Simulation summary

| formula | space group | case | method | remark | result | lab value |
|---|---|---|---|---|---|---|
| ThCaAs2 | R-3m, rhombohedral | - | HSE06 | - | computed E_gap 0.67 eV | - |
| Al2AgKCl8 | I-4, tetragonal | - | r²SCAN+rVV10 | - | ρ 2.70 g cm⁻³; cohesive energy per atom 3.58 eV per atom | - |
| LiRbSiF6 | P63mc, hexagonal | - | r²SCAN | - | heat of formation -3.36 eV per atom | - |
| double perovskite CuCs2SbCl6 | - | - | an optimally tuned hybrid (PBE-based) | - | short-range HFX fraction αSR (tuned) 32.3 %; position variance ⟨r²⟩ − ⟨r⟩² of the tuning Wannier function 4.75 Å² | - |
| ZrBr | R-3m | - | r²SCAN, from the Fermi surface | - | mean plasma energy ħω_p 0.53 eV | - |
| Na2CO3 | Cc, monoclinic | - | PBE0 | - | mean atomic volume 11.6 Å³/atom | Na2CO3 (C2/m): volume 11.39 Å³/atom (110 K, diffraction) |
| RbAu(IO3)4 | C2 | - | DD-r²SCANH with spin-orbit coupling | - | computed E_gap 4.37 eV | band gap 2.5 eV |
| Nb2SrRaO7 | Cmc21, orthorhombic | - | r²SCAN | - | computed Eg (direct) 3.83 eV | - |
| Ir2TcW | Pmm2, orthorhombic | compare: structure | LDA | - | V_LDA 14.08 Å³/atom; E_form calculated within the LDA -0.353 eV per atom | - |
| Ca2NaN | P63/mmc, hexagonal | - | LDA | - | magnetic moment per atom 0.00 μ_B/atom | - |
| Lu6CaRb7F27 | Imm2, orthorhombic | - | r²SCAN | - | high-frequency relative permittivity 1.97; lowest zone-centre optical mode frequency 11 cm⁻¹; top of the phonon spectrum at Γ with the LO–TO correction applied 546 cm⁻¹ | - |
| ZnBr2O6 | P3, trigonal | wavelength: 532 | crystal optics for second-harmonic generation (r²SCAN+rVV10's bands, shifted to HSE06's gap) | - | walk-off angle ρ for the best phase-matched direction at 532 nm 10.2 degrees; double refraction for 532 nm light 0.249; shortest phase-matched second-harmonic wavelength 235 nm | - |
| K2TlPb | I-42m | - | r²SCAN+rVV10 | - | largest principal plasma frequency 4.46 eV; plasma frequency ratio (largest/intermediate) 2.1 | - |
| alpha-Al2O3 | R-3c | - | r²SCAN, averaged at 300 K | - | average hole effective mass 3.37 m_0 | - |
| PtSiS | R3 | temperature: 300 | r²SCAN | - | largest eigenvalue of κ_lat (r2SCAN, phonon BTE, T = 300 K) 36.75 W/(m·K); isotope-pure κph at T = 300 K, averaged over directions (BTE, r2SCAN) 35.37 W/(m·K); four-phonon (4ph) share of scattering among the phonons responsible for heat transport at 300 K from the Peierls–Boltzmann equation in r2SCAN 4 %; Λ50 at 300 K (phonon BTE, r2SCAN) 214.4 nm | - |
| filled skutterudite Ru4LaP12 | - | - | r²SCAN | - | magnetic moment per atom 0.00 μ_B/atom | - |
| TlAcSnCl6 | P3 | - | r²SCAN+rVV10 | - | εs 17.3 | - |
| TaNaO3 | R3m, rhombohedral | - | r²SCAN | without LO-TO splitting | highest phonon wavenumber at q = 0 (without LO–TO splitting) 602 cm⁻¹ | - |
| PtV7 | Im-3m, cubic | - | r²SCAN | - | ρph(300 K) along the best-conducting direction (r2SCAN) 23.00 μΩ cm | - |
| PdTiB | Cmcm, orthorhombic | - | r²SCAN | - | ρ 7.68 g cm⁻³; signed distance to the hull of all other phases (positive above) 75 meV per atom; cohesive energy per atom 5.80 eV per atom; N(EF) 0.46 per eV per atom | - |
| MnLi2Br4 | Cmmm, orthorhombic | - | r²SCAN+U+rVV10 | - | mean atomic volume 23.2 Å³/atom | - |
| NbO2F | P-6m2, hexagonal | - | r²SCAN | - | computed Eg (direct) 3.25 eV | NbO2F (alloy, Pm-3m): band gap 3.1 eV (diffuse reflectance) |
| PdCs2Se2 | Immm, orthorhombic | - | r²SCAN+rVV10 | - | magnetic moment per atom 0.00 μ_B/atom | - |
| lithium niobate-type MgGeO3 | - | - | r²SCAN | - | TD-DFT reflectivity R at λ = 58.4 nm 20.7 %; TD-DFT reflectivity R at λ = 30.4 nm 0.84 %; TD-DFT optical penetration depth δp at λ = 58.4 nm 6.4 nm; TD-DFT optical penetration depth δp at λ = 30.4 nm 23.2 nm | - |